Simulation summary

At the r2SCAN, quasi-harmonic to first order level, WC-type VN shows a mean linear thermal expansion coefficient at room temperature from r2SCAN of 4.8 10⁻⁶/K, an average linear thermal expansion coefficient from 300 to 1000 K calculated with r2SCAN of 6.5 10⁻⁶/K, a mode-averaged Grüneisen parameter at room temperature calculated with the r²SCAN functional of 1.54 and a constant-volume thermal pressure coefficient at room temperature from the r2SCAN functional of 4.95 MPa/K. Measurements on VN (Fm-3m) find a linear thermal expansion coefficient of 8.1 10⁻⁶/K (294 to 1366 K, approximate). According to r2SCAN, quasi-harmonic to first order, MgNaRbCl$_{4}$ [Pnma, No. 62] has a mean linear thermal expansion coefficient at room temperature from r2SCAN of 33.4 10⁻⁶/K, a mode-averaged Grüneisen parameter at room temperature calculated with the r²SCAN functional of 1.12 and a constant-volume thermal pressure coefficient at room temperature from the r2SCAN functional of 1.36 MPa/K. At the r2SCAN, quasi-harmonic to first order level, WCaN$_{2}$ [P2$_{1}$/m, No. 11] shows a mean linear thermal expansion coefficient at room temperature from r2SCAN of 7.2 10⁻⁶/K, an average linear thermal expansion coefficient from 300 to 1000 K calculated with r2SCAN of 8.5 10⁻⁶/K, a mode-averaged Grüneisen parameter at room temperature calculated with the r²SCAN functional of 1.65 and a constant-volume thermal pressure coefficient at room temperature from the r2SCAN functional of 4.53 MPa/K. According to r2SCAN, quasi-harmonic to first order, Fe$_{2}$SrO$_{4}$ [P2$_{1}$, No. 4] has a mean linear thermal expansion coefficient at room temperature from r2SCAN of 10.4 10⁻⁶/K, an average linear thermal expansion coefficient from 300 to 1000 K calculated with r2SCAN of 11.6 10⁻⁶/K, a mode-averaged Grüneisen parameter at room temperature calculated with the r²SCAN functional of 0.83 and a constant-volume thermal pressure coefficient at room temperature from the r2SCAN functional of 1.84 MPa/K. At the r2SCAN, quasi-harmonic to first order level, delafossite ScCuO$_{2}$ [R$\bar{3}$m, No. 166] shows a mean linear thermal expansion coefficient at room temperature from r2SCAN of 3.6 10⁻⁶/K, an average linear thermal expansion coefficient from 300 to 1000 K calculated with r2SCAN of 5.0 10⁻⁶/K, a mode-averaged Grüneisen parameter at room temperature calculated with the r²SCAN functional of 0.60 and a constant-volume thermal pressure coefficient at room temperature from the r2SCAN functional of 1.52 MPa/K. According to r2SCAN, quasi-harmonic to first order, Pd$_{3}$CaO$_{6}$ [Cmmm, No. 65] has a mean linear thermal expansion coefficient at room temperature from r2SCAN of 6.4 10⁻⁶/K, an average linear thermal expansion coefficient from 300 to 1000 K calculated with r2SCAN of 8.2 10⁻⁶/K, a mode-averaged Grüneisen parameter at room temperature calculated with the r²SCAN functional of 1.29 and a constant-volume thermal pressure coefficient at room temperature from the r2SCAN functional of 3.41 MPa/K. According to r2SCAN, quasi-harmonic to first order, Fe$_{24}$Zr$_{5}$ [I$\bar{4}$3m, No. 217] has a mean linear thermal expansion coefficient at room temperature from r2SCAN of 8.9 10⁻⁶/K, an average linear thermal expansion coefficient from 300 to 1000 K calculated with r2SCAN of 9.2 10⁻⁶/K, a mode-averaged Grüneisen parameter at room temperature calculated with the r²SCAN functional of 1.34 and a constant-volume thermal pressure coefficient at room temperature from the r2SCAN functional of 3.84 MPa/K. According to r2SCAN, quasi-harmonic to first order, CdMgSi$_{2}$As$_{4}$ [I$\bar{4}$, No. 82] has a mean linear thermal expansion coefficient at room temperature from r2SCAN of 5.5 10⁻⁶/K, an average linear thermal expansion coefficient from 300 to 1000 K calculated with r2SCAN of 6.2 10⁻⁶/K, a mode-averaged Grüneisen parameter at room temperature calculated with the r²SCAN functional of 0.69, a constant-volume thermal pressure coefficient at room temperature from the r2SCAN functional of 1.08 MPa/K, an α$_{a}$ (300 K, r2SCAN) of 8.8 10⁻⁶/K and a r2SCAN b-axis CTE at room temperature of 8.8 10⁻⁶/K. At the r2SCAN, quasi-harmonic to first order level, Al$_{12}$Ta$_{5}$Ti$_{3}$Hf$_{8}$ [Cmm2, No. 35] shows a mean linear thermal expansion coefficient at room temperature from r2SCAN of 7.4 10⁻⁶/K, an average linear thermal expansion coefficient from 300 to 1000 K calculated with r2SCAN of 7.9 10⁻⁶/K, a mode-averaged Grüneisen parameter at room temperature calculated with the r²SCAN functional of 1.42 and a constant-volume thermal pressure coefficient at room temperature from the r2SCAN functional of 3.06 MPa/K. At the r2SCAN, quasi-harmonic to first order level, spinel Rh$_{2}$MgO$_{4}$ [Fd$\bar{3}$m, No. 227] shows a mean linear thermal expansion coefficient at room temperature from r2SCAN of 4.5 10⁻⁶/K, an average linear thermal expansion coefficient from 300 to 1000 K calculated with r2SCAN of 6.1 10⁻⁶/K, a mode-averaged Grüneisen parameter at room temperature calculated with the r²SCAN functional of 0.92 and a constant-volume thermal pressure coefficient at room temperature from the r2SCAN functional of 2.50 MPa/K. According to r2SCAN, quasi-harmonic to first order, MnP-type CoAs has a mean linear thermal expansion coefficient at room temperature from r2SCAN of 12.1 10⁻⁶/K, an average linear thermal expansion coefficient from 300 to 1000 K calculated with r2SCAN of 12.8 10⁻⁶/K, a mode-averaged Grüneisen parameter at room temperature calculated with the r²SCAN functional of 1.93 and a constant-volume thermal pressure coefficient at room temperature from the r2SCAN functional of 5.63 MPa/K. At the r2SCAN, quasi-harmonic to first order level, PdTcAs$_{6}$ [Pn$\bar{3}$, No. 201] shows a mean linear thermal expansion coefficient at room temperature from r2SCAN of 7.8 10⁻⁶/K, an average linear thermal expansion coefficient from 300 to 1000 K calculated with r2SCAN of 8.4 10⁻⁶/K, a mode-averaged Grüneisen parameter at room temperature calculated with the r²SCAN functional of 1.35 and a constant-volume thermal pressure coefficient at room temperature from the r2SCAN functional of 2.67 MPa/K. According to r2SCAN, quasi-harmonic to first order, γ-Y$_{2}$Si$_{2}$O$_{7}$ has a mean linear thermal expansion coefficient at room temperature from r2SCAN of 1.6 10⁻⁶/K, an average linear thermal expansion coefficient from 300 to 1000 K calculated with r2SCAN of 2.8 10⁻⁶/K, a mode-averaged Grüneisen parameter at room temperature calculated with the r²SCAN functional of 0.30 and a constant-volume thermal pressure coefficient at room temperature from the r2SCAN functional of 0.66 MPa/K. Experimentally, Y2Si2O7 (P21/c) has a linear thermal expansion coefficient of 3.9 10⁻⁶/K (γ, ceramic, 300 to 1527 K). At the r2SCAN, quasi-harmonic to first order level, Ga$_{6}$Ca$_{5}$O$_{14}$ [Cmc2$_{1}$, No. 36] shows a mean linear thermal expansion coefficient at room temperature from r2SCAN of 6.5 10⁻⁶/K, an average linear thermal expansion coefficient from 300 to 1000 K calculated with r2SCAN of 7.9 10⁻⁶/K, a mode-averaged Grüneisen parameter at room temperature calculated with the r²SCAN functional of 0.86 and a constant-volume thermal pressure coefficient at room temperature from the r2SCAN functional of 2.03 MPa/K. According to r2SCAN, quasi-harmonic to first order, Mg$_{2}$B$_{2}$O$_{5}$ [P$\bar{1}$, No. 2] has a mean linear thermal expansion coefficient at room temperature from r2SCAN of 8.5 10⁻⁶/K, an average linear thermal expansion coefficient from 300 to 1000 K calculated with r2SCAN of 10.4 10⁻⁶/K, a mode-averaged Grüneisen parameter at room temperature calculated with the r²SCAN functional of 1.13, a constant-volume thermal pressure coefficient at room temperature from the r2SCAN functional of 2.98 MPa/K, an α$_{a}$ (300 K, r2SCAN) of 15.8 10⁻⁶/K and a r2SCAN b-axis CTE at room temperature of 1.6 10⁻⁶/K. At the r2SCAN, quasi-harmonic to first order level, Al$_{31}$BeAs$_{32}$ [P$\bar{4}$3m, No. 215] shows a mean linear thermal expansion coefficient at room temperature from r2SCAN of 4.7 10⁻⁶/K, an average linear thermal expansion coefficient from 300 to 1000 K calculated with r2SCAN of 5.6 10⁻⁶/K, a mode-averaged Grüneisen parameter at room temperature calculated with the r²SCAN functional of 0.66 and a constant-volume thermal pressure coefficient at room temperature from the r2SCAN functional of 1.05 MPa/K. At the r2SCAN, quasi-harmonic to first order level, Mn$_{3}$B$_{4}$ [Immm, No. 71] shows a mean linear thermal expansion coefficient at room temperature from r2SCAN of 7.3 10⁻⁶/K, an average linear thermal expansion coefficient from 300 to 1000 K calculated with r2SCAN of 9.4 10⁻⁶/K, a mode-averaged Grüneisen parameter at room temperature calculated with the r²SCAN functional of 1.41 and a constant-volume thermal pressure coefficient at room temperature from the r2SCAN functional of 4.92 MPa/K. At the r2SCAN, quasi-harmonic to first order level, ScRh(BO3)2 [R-3] shows a mean linear thermal expansion coefficient at room temperature from r2SCAN of 4.5 10⁻⁶/K, an average linear thermal expansion coefficient from 300 to 1000 K calculated with r2SCAN of 5.9 10⁻⁶/K, a mode-averaged Grüneisen parameter at room temperature calculated with the r²SCAN functional of 0.94 and a constant-volume thermal pressure coefficient at room temperature from the r2SCAN functional of 2.48 MPa/K. According to r2SCAN+rVV10, quasi-harmonic to first order, 2H-WS$_{2}$ has a mean linear thermal expansion coefficient at room temperature from r2SCAN of 6.2 10⁻⁶/K, an average linear thermal expansion coefficient from 300 to 1000 K calculated with r2SCAN of 6.7 10⁻⁶/K, a mode-averaged Grüneisen parameter at room temperature calculated with the r²SCAN functional of 0.33, a constant-volume thermal pressure coefficient at room temperature from the r2SCAN functional of 0.63 MPa/K, an α$_{a}$ (300 K, r2SCAN) of 5.5 10⁻⁶/K and a r2SCAN b-axis CTE at room temperature of 5.5 10⁻⁶/K. According to r2SCAN, quasi-harmonic to first order, Mg$_{2}$SiO$_{4}$ [P$\bar{3}$m1, No. 164] has a mean linear thermal expansion coefficient at room temperature from r2SCAN of 9.6 10⁻⁶/K, an average linear thermal expansion coefficient from 300 to 1000 K calculated with r2SCAN of 11.5 10⁻⁶/K, a mode-averaged Grüneisen parameter at room temperature calculated with the r²SCAN functional of 1.26 and a constant-volume thermal pressure coefficient at room temperature from the r2SCAN functional of 3.35 MPa/K. Experiment gives Mg2SiO4 (Pnma) a Grüneisen parameter of 1.29 (300 K, from measured expansion). Experiment gives Mg2SiO4 (forsterite, Pnma) a linear thermal expansion coefficient of 11 10⁻⁶/K (273 to 1698 K).